orthorhombic Mg₃V₂O₈ (magnesium vanadium oxide) (Cmce, orthorhombic)
functional: DFT-r2SCAN
cell parameter a: 6.031 Å
cell length b: 11.44 Å
c-axis lattice parameter: 8.290 Å
lab value: a = 6.065, b = 11.442, c = 8.316 Å (orthorhombic, powder XRD, on the paper's own axes)